{"formula": "wurtzite GaN", "sg": "P63mc", "case": "(10-10) surface, 5.5 Å film", "xc": "PBEsol+D3(BJ)", "CBM depth below vacuum [eV]": 3.82, "experiment": "electron affinity 4.06 eV ((10-10) face, scanning tunnelling spectroscopy in vacuum)"}